- FeNb₃Ti₂ (R-3m): DFT-PBEsol second-order elastic constant C33 235.7 GPa, second-order elastic constant C44 63.96 GPa, frequency of the highest optical mode at Γ in the computed cell 343.3 cm^-1, Hill-averaged Poisson ratio 0.350, longitudinal sound velocity vl (polycrystalline) 5.802 km/s, isotropic aggregate VS 2.786 km/s
- Al₆IrRhTi (P4mm): MS-PBEl mean atomic volume 17.7 Å³/atom
- HfPd5 (P2/m): DFT-HSE06 mean atomic volume 15.6 Å³/atom
- MgNi₃S₄ (P-43m), same cell size and shape as MnNi₃S₄: DFT-r2SCAN lowest optical-branch frequency at the BZ center (negative for an imaginary mode) 100.9 cm^-1
- fergusonite LaNbO₄ (C2/c), (010) plane strained biaxially by +2%: DFT-PBEsol lowest optical-branch frequency at the BZ center (negative for an imaginary mode) 108.0 cm^-1, average high-frequency dielectric constant 4.887, directionally averaged long-wavelength refractive index 2.211 [experimental value: unstrained LaNbO4 (fergusonite, C2/c): refractive index = 2.077 (single crystal, least principal value)]
- TeAsBr (P3m1): DFT (LDA) lowest optical-branch frequency at the BZ center (negative for an imaginary mode) 87.68 cm^-1
- AlLa₃O (Pm-3m), applied [110]–[001] shear of +2.25%: HISS calculated band gap Eg 0.00 eV
- BLiMgO₃ (P-1): DFT-r2SCAN (remark: without LO-TO splitting) ω_max(Γ) 1272 cm^-1
- AuInZr (F-43m), (111) plane strained biaxially by -2.25%: PET-OMat-S (machine-learned potential) energy difference ΔE with respect to the unstrained lattice 14.24 meV atom⁻¹, avg. in-plane stress (+ = tension) -4.585 GPa
- NiPt (R-3m): DFT (LDA) mean atomic volume 12.7 Å³/atom
- Te (P3₁21), applied [0001]–[1-100] shear of +3%: DFT (LDA) (remark: doubtful: it relaxed to a cell whose proportions differ from the given one's by over 8%; without LO-TO splitting) ω_max(Γ) 128 cm^-1 [experimental value: unstrained Te (P3221): highest zone-centre phonon = 142 cm⁻¹ (Raman)]
- CuV₅ (Cmmm): DFT-r2SCAN ρ 6.796 g/cm3, average distance from each atom to its closest neighbor 2.494 Å, a-axis lattice constant 4.279 Å, unit-cell edge length b 12.03 Å, c-axis length 3.021 Å, Cu-site bond length averaged over the 14 nearest neighbours 2.746 Å
- BrCa₃Cl₂Sb (P4/mmm): rVV10 calculated band gap Eg 1.57 eV
- Hg₃MgS₂Te₂ (R3m): DFT (LDA) mean atomic volume 28.7 Å³/atom
- AgAlCa₂Te₄ (I-42m): DFT-PBEsol lowest optical-branch frequency at the BZ center (negative for an imaginary mode) 26.74 cm^-1, average high-frequency dielectric constant 6.237, directionally averaged long-wavelength refractive index 2.497
- HfS₃ (P2₁/m): r2SCANh calculated band gap Eg 1.99 eV [experimental value: optical gap = 2.8 eV (ZrSe3 type, optical absorption)]